Ti2CdC (P63/mmc)
functional: rev-vdW-DF2
volume: 14.8 Å³ per atom

ZrHf3S2Se4Te2 (Cm, #8)
functional: PET-OMat-S (machine-learned potential)
remark: doubtful: it includes the strain energy of another functional's geometry
energy of mixing from Zr2SSe2Te and Hf2SSe2Te in the Pm structure: 1.086 meV/atom

CuGePSe (R3m, #160)
functional: PBEsol
remark: metallic, and in good metals electrons carry most of the heat; the lattice part leaves out scattering by electrons, so may be too high
lowest optical phonon at the zone centre (negative if imaginary): 59.31 cm⁻¹
mean lattice thermal conductivity at 300 K: 14.90 W/(m K)
lattice thermal conductivity across the c axis at 300 K: 15.76 W/(m K)
mean lattice thermal conductivity at 300 K with a single isotope of each element: 15.44 W/(m K)

CuAlO2 (Pna21)
functional: HSE06
remark: without LO-TO splitting
highest zone-center phonon frequency: 836 cm⁻¹
expt.: CuAlO2 (delafossite 3R, R-3m): highest zone-centre phonon 773 cm⁻¹ (powder, 300 K, Raman spectroscopy)